Compound & Space group & lab value & Theory & Atomic volume [Å³ per atom] \\
\hline
HgAs2O6 & P-31m & volume = 11.28 Å³/atom (293 K, diffraction) & MACE-MPA-0 (machine-learned potential) & 12.1 \\
Sb2S3 & Pnma & volume = 24.16 Å³/atom (diffraction) & LDA & 23.0 \\
NiAl₂ & No. 164 & - & LDA & 12.9 \\
Mn₆ZnGaN₂ & No. 225 & - & MACE-MPA-0 (machine-learned potential) & 11.1 \\